Simulation summary

We ran MS2 on rock-salt hafnium monocarbide and found that its B_0 is 257 GPa. When it is measured, the bulk modulus is 241 GPa (298 K). When tetragonal In3P2As [I-4m2] is calculated with r²SCAN+D4, the hole effective mass (harmonic mean over directions) is 0.127 m₀, the G_H is 32.48 GPa, the Hill Young's modulus E_H is 83.78 GPa, the C11 is 117.3 GPa and the C12 is 29.75 GPa. We ran PBE+D3 on BaC2 [P6/mmm] and found that its density of states within about 0.2 eV of the Fermi energy is 0.244 states/eV per atom and its mean Fermi speed is 8.461 10⁵ m/s. We ran PET-OMat-S (machine-learned potential) on orthorhombic ordered Hf0.75Ti0.25O2 [Cmmm] and found that its V/N is 11 Å^3/atom. We ran DFT (r2SCAN) on Zn3InAlO6 [R3m] (-3.6% uniaxial strain along [1-100]) and found that its elastic strain energy is 7.472 meV/atom and its stress along the uniaxial loading direction (positive for tension) is -5.443 GPa. We ran SevenNet-0+D3(BJ) (machine-learned potential) on InGaSSe [P-6m2] (-3% uniaxial strain along [0001]) (remark: without LO-TO splitting) and found that its maximum zone-center phonon frequency (no LO-TO splitting) is 277 cm-1. When cubic LaZn2 [Fd-3m] is calculated with PET-OMAD-S (machine-learned potential), the V/N is 20 Å^3/atom. Experimentally, LaZn2 (Imma) has a volume of 23.00 Å³/atom (diffraction). We ran DFT (r2SCAN) on rhombohedral Ni2BaAs2O8 [R-3] and found that its maximum site-projected spin moment is 1.690 μ_B. When it is measured, the ordered moment is 2 μB (for Ni, 4.2 K, neutron diffraction). When tetragonal PbCdO2 [P4mm] is calculated with DFT (LDA) (remark: doubtful), the electron effective mass m* is 0.68 m₀. When 2H-zinc(II) selenide is calculated with PBEsol+D3(BJ), the V/N is 22 Å^3/atom. Experiment gives it a volume of 22.39 Å³/atom (diffraction). We ran DFT (LDA) on Mo2S3Te [P-3m1] (P3m1 order with 5% unlike pairs) and found that its V/N is 19 Å^3/atom. We ran CHGNet 0.3.0 (machine-learned potential) on cubic PtScSb [F-43m] (in the YPtSb lattice) and found that its lowest zone-center optical phonon frequency (negative if imaginary) is 69.80 cm-1. When an ultrathin sheet of hafnium silicon telluride (HfSiTe) (in-plane ε_xx = ε_yy = +1%) is calculated with DFT (r2SCAN), the elastic strain energy is 2.703 meV/atom and the mean in-plane 2D stress (positive = tensile) is 2.074 N/m. When hexagonal SnAl [P-6m2] (uniaxial [0001] strain of -1.5%) is calculated with DFT (r2SCAN), the V/N is 25 Å^3/atom. When tetragonal ordered Zr0.6Hf0.4O2 [I4/mmm] (external pressure of 1.5 GPa) is calculated with DFT-PBE, the V/N is 11 Å^3/atom. We ran DFT (r2SCAN) on Ru4Pt2NiAl7 [P4mm] (-1.2% uniaxial strain along [110]) and found that its density of states within about 0.4 eV of the Fermi energy is 0.416 states/eV per atom, its elastic strain energy is 1.884 meV/atom and its stress along the uniaxial loading direction (positive for tension) is -3.779 GPa. We ran DFT (LDA) on CsCl-type LiAu [Pm-3m] and found that its V/N is 14 Å^3/atom. When rhombohedral ordered Sc0.5Al0.5N [R-3m] ((0001) plane strained biaxially by -1%) is calculated with DFT-PBE, the V/N is 10 Å^3/atom. We ran HSE06@PBE on β-silicon nitride (starting from the P63 structure) and found that its theoretical energy gap is 5.8 eV. Experiment gives Si3N4 (amorphous) a band gap of 5.0 eV (stoichiometric). We ran DFT-PBEsol on Lu2NiSi3 [P-6m2] and found that its V/N is 17 Å^3/atom. We ran DFT (LDA) on B20 ruthenium monosilicide and found that its V/N is 13 Å^3/atom. We ran r²SCAN+D3(BJ) on brucite-type H2CdO2 ((0001) plane strained biaxially by -0.5%) and found that its theoretical minimum vertical band gap is 2.654 eV. We ran MACE-MPA-0 (machine-learned potential) on monoclinic Ni7PdSi8 [Pm] and found that its V/N is 12 Å^3/atom. When monoclinic Ta2ScLuO8 [P2] ((001) plane strained biaxially by +1.6%) is calculated with DFT-PBE, the unit-cell parameter a is 4.998 Å, the unit-cell edge length b is 5.868 Å, the c-axis lattice parameter is 5.133 Å, the crystallographic density D_x is 7.833 g/cm³, the mean NN distance is 1.980 Å and the shortest O–neighbor distance in the first coordination shell is 1.908 Å. We ran PET-MAD-S 1.6 (machine-learned potential) on rhombohedral WTa3C4 [R-3m] (uniaxial [0001] strain of +2%) and found that its V/N is 11 Å^3/atom. We ran DFT-PBEsol on orthorhombic Ni2CoSi6 [Immm] ((001) plane strained biaxially by -1%) and found that its density of states within about 0.2 eV of the Fermi energy is 0.134 states/eV per atom. We ran MACE-MPA-0+D3(BJ) (machine-learned potential) on trigonal ordered In0.75Ga0.25Se0.75S0.25 [P3m1] and found that its G_H is 19.22 GPa, its Hill Young's modulus E_H is 48.65 GPa, its C11 is 76.54 GPa, its C12 is 28.18 GPa, its C13 is 13.79 GPa and its C33 is 54.96 GPa. We ran DFT (r2SCAN) on trigonal Al7Pt3MoW [P312] ((11-20) plane strained biaxially by -4.5%) and found that its V/N is 14 Å^3/atom. When trigonal Ti2TaC2N [P-3m1] is calculated with TPSS (remark: doubtful: it includes the strain energy of another functional's geometry), the enthalpy of formation is -1.2 eV atom⁻¹. We ran PBE0 on trigonal Cd2BaP2 [P-3m1] ((11-20) plane strained biaxially by -0.5%) and found that its theoretical energy gap is 1.9 eV. Experiment gives unstrained Cd2BaP2 (P-3m1) a band gap of 1.46 eV (powder, photoluminescence). When LiCuZrS3 [Cmcm] (+0.75% biaxial strain in the (001) plane) is calculated with PET-MAD-S 1.6+D3(BJ) (machine-learned potential), the elastic strain energy is 0.846 meV/atom and the mean biaxial stress (tension positive) is 1.002 GPa. We ran PET-MAD-S 1.6 (machine-learned potential) on tetragonal MgLiH2 [P4/mmm] (external pressure of 10 GPa) and found that its V/N is 10 Å^3/atom.